Computed values

Task: estimate the MACE-MPA-0 (machine-learned potential) result for monoclinic Co4NiSi10 in C2/m.
Answer: atomic volume 13.0 Å3/atom

Q: What does rigid-ion Morse (force field) give for orthorhombic SnSiO4 in Cmmm (+4.5% shear strain between [001] and [010])?
A: The strain energy is 2.530 meV atom⁻¹ and the shear component of the stress tensor is 1.911 GPa.

Q: What does PET-OMat-S (machine-learned potential) give for tetragonal WSO6 in P4/mmm?
A: The bulk modulus B0 is 154 GPa.

Q: What does rSCAN give for HfZrS4 in P-3m1?
A: The theoretical bandgap energy is 1.13 eV.

Task: estimate the LDA+U result for tetragonal TiVO4 in P-42_1m.
Answer: theoretical bandgap energy 1.05 eV

Task: estimate the r2SCAN result for trigonal zinc silicon diphosphide in P3m1.
Answer: atomic volume 19.1 Å3/atom

Task: estimate the PBE result for orthorhombic MnVO4 in Cmmm (-1% biaxial strain in the (001) plane).
Answer: atomic volume 9.6 Å3/atom

Q: What does PBE give for rhombohedral PbSnSSe in R3m (+6.75% shear strain between [1-100] and [0001])?
A: The strain energy is 12.95 meV atom⁻¹ and the shear component of the stress tensor is 2.344 GPa.

Task: estimate the PBE+D3 result for natrite (disodium carbonate) (+1% uniaxial strain along [001]).
Answer: theoretical bandgap energy 4.06 eV

Task: estimate the PBEsol result for rhombohedral In3Ga2P5 in R3m.
Answer: formation energy from the elements -0.25 eV/atom

Task: estimate the PET-OMat-S (machine-learned potential) result for hexagonal Sc2MnO3S in P-6m2 (remark: doubtful: it relaxed to a cell whose proportions differ from the given one's by over 8%).
Answer: bulk modulus B0 47 GPa

As measured, unstrained HgI (I4/mmm) has a volume of 35.39 Å³/atom (diffraction).
Q: What does MACE-MPA-0+D3(BJ) (machine-learned potential) give for moschelite (dimercury diiodide) in I4/mmm (+1.5% uniaxial strain along [100])?
A: The atomic volume is 36.3 Å3/atom.